Within r2SCAN meta-GGA, Ba3SnO4 (space group Amm2) is found to have a strong optical absorption onset E_onset at 10 μm⁻¹ of 3.053 eV, a power reflection coefficient at 589 nm of 16.23 %, a n at 589 nm of 2.349, an imaginary refractive index (589 nm) of 0.000, a n at 193 nm of 2.087 and an imaginary refractive index (193 nm) of 0.902.

Within HISS+SOC, BiAsTe3 (space group R3m) is found to have a calculated smallest direct gap of 0.198 eV.

Within AM05, orthorhombic TiNiSi (space group Pnma) (+1.2% shear strain between [010] and [001]) is found to have a density of states within about 0.4 eV of the Fermi energy of 0.541 states/eV per atom.

Within HSE12, Cd4SeTe3 (space group P3m1) is found to have a calculated E_gap of 1.49 eV.

Within PET-OMAD-S (machine-learned potential), Ta2ZrTiSi4 (space group Pm) is found to have a V/N of 15.4 Å^3/atom.

Heusler Co2MnGa (space group Fm-3m) (+2.4% (001) biaxial strain) was studied in WC, where its net magnetization equals 1.02 μB per atom. Experimentally, unstrained Co2MnGa (L21 full Heusler (Cu2MnAl type), Fm-3m) has a saturation moment per atom of 1.012 μB (magnetometry).

Within HSE06+D3(BJ), S (space group P21/c) (-3.6% (100) biaxial strain) is found to have a calculated smallest direct gap of 3.333 eV.

Within r2SCAN meta-GGA, TaW3Cu2 (space group Cmmm) is found to have a density of states within about 0.2 eV of the Fermi energy of 0.658 states/eV per atom.

Mg2ScCd (space group I4/mmm) was studied in PET-OMat-S (machine-learned potential) (remark: without LO-TO splitting), where its highest optical phonon frequency at Γ equals 239 cm⁻¹.

Ge4SSe3 (space group Pm) (+2% uniaxial strain along [010], other dimensions held) was studied in DFT-LDA (remark: doubtful: it relaxed to a cell whose proportions differ from the given one's by over 8%), where its conduction-band effective mass equals 0.20 m₀.

Within HSE06 hybrid DFT, SnPt2S4Se2 (space group P3m1) is found to have a strong optical absorption onset E_onset at 10 μm⁻¹ of 1.870 eV, a power reflection coefficient at 589 nm of 42.30 %, a n at 589 nm of 4.573, an imaginary refractive index (589 nm) of 0.800, a n at 193 nm of 2.340 and an imaginary refractive index (193 nm) of 1.590.

Within HSE06+D3, TaNb2Se6H3 (space group Cc) is found to have a V/N of 16.7 Å^3/atom.